Compound & Space group & System & Functional & Remark & Magnetic moment [μB per atom] & experiment \\
\hline
Cd$_2$NiTa$_2$O$_8$ & C2/c, #15 & - & PBE+U & - & 0.15 & - \\
Ru7Pt & P4/mmm & - & WC & - & 0.00 & - \\
CoNiGe & P3m1, #156 & fixed PdNiGe cell & BLYP & - & 0.31 & - \\
hcp Co & P63/mmc & - & DFT (PBE) & - & 1.58 & saturation moment per atom 1.72 μB (single crystal, Magnetization curves down to 2.4 K) \\
Sr$_3$CoGe$_5$O$_{14}$ & P321, #150 & - & PBE+U & - & 0.13 & - \\
RbCsCuBr$_4$ & I$\bar{4}$m2, #119 & - & revPBE & doubtful: the run may have ended in a false, metastable or unconverged electronic or spin state & 0.00 & - \\
HFeO$_2$ & P$\bar{1}$, #2 & pressure: 2 GPa & r²SCANh & - & 0.00 & - \\
CaNi$_2$Ag & I4$_1$/amd, #141 & - & DFT (PBE) & - & 0.00 & - \\